Within r²SCAN+rVV10, Sr2BiAlSe5 (space group Cmc21) (at 600 K) is found to have a percentage ratio of third-order to harmonic forces under classical thermal sampling of 28, a 4ph percentage of the scattering rate of heat-carrying modes of 18 and a percentage of lattice thermal conductivity from wave-like tunnelling of 29.
Within HSE06+SOC, Bi2OSe2 (space group P4/nmm) is found to have an intrinsic Seebeck coefficient at 300 K of -252 uV/K, an intrinsic Seebeck coefficient at 600 K of -140 uV/K and an intrinsic Seebeck coefficient at 900 K of -93 uV/K.
orthorhombic CrOCl (space group Pmmn) (evaluated at temperature T = 300 K) was studied in r²SCAN+U+rVV10, where its lattice component of thermal conductivity (κl) equals 28 W m⁻¹ K⁻¹, its lattice thermal conductivity κ_pure of isotopically pure material equals 30 W m⁻¹ K⁻¹, its κ_lat (grain size 100 nm) equals 15 W m⁻¹ K⁻¹, its lattice thermal diffusivity equals 14 mm²/s, its heat capacity at constant volume (Cv) equals 2.07 MJ/(m³ K) and its specific-heat-weighted anharmonic phonon linewidth in percent of frequency equals 0.65. As measured, CrOCl (Pmmn) has a thermal conductivity of 2.18 W/(m K) (single crystal, along c, 300 K, frequency-domain thermoreflectance).
hexagonal GaBaAsO (space group P63mc) (evaluated at temperature T = 300 K) was studied in DFT (r2SCAN), where its wavenumber below which vibrational modes carry 50% of the heat current equals 55 cm-1 and its wavenumber below which vibrational modes carry 90% of the heat current equals 126 cm-1.